According to GGA-PBEsol, the (110) surface of Be3ZnO4 (space group Amm2) (d_slab = 6.4 Å) has a calculated band gap of 2.49 eV.

At the PBE+D3(BJ) level, a freestanding sheet of Zr2Sn2S5Se3 (space group Pm) (1-layer-thick film) shows a calculated band gap of 0.00 eV.

According to HSE06@PBE, ZnCdS2 (space group P-4m2) has a calculated band gap of 2.52 eV.

At the GGA-PBE level, AlIn2GaN2As2 (space group P2) shows a calculated band gap of 0.00 eV.

According to PBE0@PBE, a freestanding sheet of GeTe has a calculated band gap of 1.86 eV.

At the GGA-PBEsol level, the (11-20) surface of CdZnPF (space group P-6m2) (d_slab = 6.1 Å) shows a calculated band gap of 1.02 eV.

At the HSE level, a freestanding sheet of PbSnO2 (space group Pmm2) (2-layer slab) shows a calculated band gap of 1.86 eV.

At the r²SCAN level, the (010) surface of MgZn3O4 (space group Cm) (d_slab = 6.5 Å) shows a calculated band gap of 2.27 eV. In the lab, MgZn3O4 (alloy, P63mc) shows a band gap of 3.83 eV (film, optical absorption).

According to HSE, PdSeS (space group Pca2_1) (remark: doubtful: the k-points may have missed a band edge, or a crossing of bands) has a calculated band gap of 0.81 eV. When PdSeS (PdS2 type) is measured, the band gap is 0.65 eV.

According to DFT-LDA, a freestanding sheet of WMoO6 (space group Pm) (2-layer slab) has a calculated band gap of 0.53 eV.

At the DFT-LDA level, a (001) slab of Nb3Au2 (t ≈ 8 Å, outermost Au atoms replaced with Hg) shows a calculated band gap of 0.00 eV.

At the RPBE level, the (110) surface of BN (space group F-43m) (19.1 Å film) shows a calculated band gap of 2.57 eV. As measured, bulk BN (cubic, F-43m) has a band gap of 6.4 eV.

According to PBE0@PBE, a sheet of ZrPtS2Se2 (space group Pm) (4 layers) has a calculated band gap of 1.51 eV.

At the PBEsol0 level, Al2Ga4P3As3 (space group P1) shows a calculated band gap of 2.69 eV.

At the HSEsol level, the (10-10) surface of NiAs-type MgTe (d_slab = 7.3 Å) shows a calculated band gap of 2.19 eV. Experiment gives bulk MgTe (phase not stated) a band gap of 3.49 eV.

At the DFT-LDA level, the (10-10) surface of hexagonal ZnS (d_slab = 6.5 Å) shows a calculated band gap of 2.35 eV. Experiment gives bulk ZnS (2H, P63mc) a band gap of 3.91 eV (2 K, gap at Gamma).

At the optB88-vdW level, a (001) film of NbH (about 8 Å thick) shows a calculated band gap of 0.00 eV.

At the HSE level, Bi4Se4IBr3 (space group Pm) shows a calculated band gap of 2.16 eV.

At the GGA-PBE level, the (11-20) surface of PbSnSeTe (space group R3m) (4.5 Å film) shows a calculated band gap of 1.16 eV.

At the HSEsol level, NaLiS (space group F-43m) shows a calculated band gap of 3.99 eV.

According to HSE06@PBE, the (110) surface of CsSrCl3 (space group Cmcm) (d_slab = 12.4 Å) has a calculated band gap of 6.07 eV.

According to DFT-LDA, Cs2NO8I (space group I-4m2) has a calculated band gap of 0.00 eV.

According to GGA-PBE, the (11-20) surface of CoFe (space group P-6m2) (d_slab = 6.1 Å) has a calculated band gap of 0.00 eV. As measured, bulk CoFe (phase not stated) has a band gap of 0 eV (metallic, no gap).

According to GGA-PBEsol, the (100) surface of stishovite (SiO2) (space group P4_2/mnm) (d_slab = 10.5 Å) has a calculated band gap of 4.57 eV. Experiment gives bulk SiO2 (P42/mnm) an optical gap of 8.75 eV (single crystal, 290 K, optical absorption threshold).